Computed values

1. Li2Pd3Pt9Cd2 (space group #42): DFT (PBE) (remark: doubtful: it includes the strain energy of another functional's geometry) E_mix (ref. LiPt6Cd and LiPd6Cd, both P4/mmm) -1.056 meV per atom
2. BaCd2P2 (space group P-3m1), Sn substituting for P, 1 in 12: r2SCAN meta-GGA lattice parameter along the a axis 4.449 Å, c 7.676 Å, mean dopant-site bond length (CN = 4) 2.831 Å, change in cell volume per atom 2.222 %
3. VMoN2(10-10) slab (space group #164), d_slab = 4.8 Å: DFT (PBEsol) surface energy γ 2.33 J/m^2
4. SnO2 (space group P63/mmc): DFT (PBEsol) average high-frequency dielectric constant 2.706 [lab value: SnO2 (P42/mnm): electronic permittivity = 4.05 (average over crystal directions)]
5. GaAlS3 (space group #2), neutral S monovacancy (next to 1 Al and 2 Ga), pure-element reservoirs, 30-atom supercell: DFT (PBE) energy of formation 1.67 eV
6. NbMo3S8 (space group Pmm2), P substituting for S (site 3 of 4), 12.5% P: r²SCAN+D3(BJ) lattice parameter along the a axis 3.231 Å, lattice constant b 11.93 Å, c 5.609 Å, mean dopant-site bond length (CN = 3) 2.404 Å, change in cell volume per atom -1.011 %
7. SrZnAlSi2(11-20) slab (space group #156), d_slab = 6.2 Å: DFT (PBE) DOS within ~0.2 eV of E_F 0.285 states/eV per atom
8. orthorhombic tridymite (SiO2) (space group #20), (110) facet, d_slab = 13.2 Å: WC valence band maximum below the vacuum level 6.53 eV [lab value: SiO2 (amorphous): ionisation energy = 9.4 eV]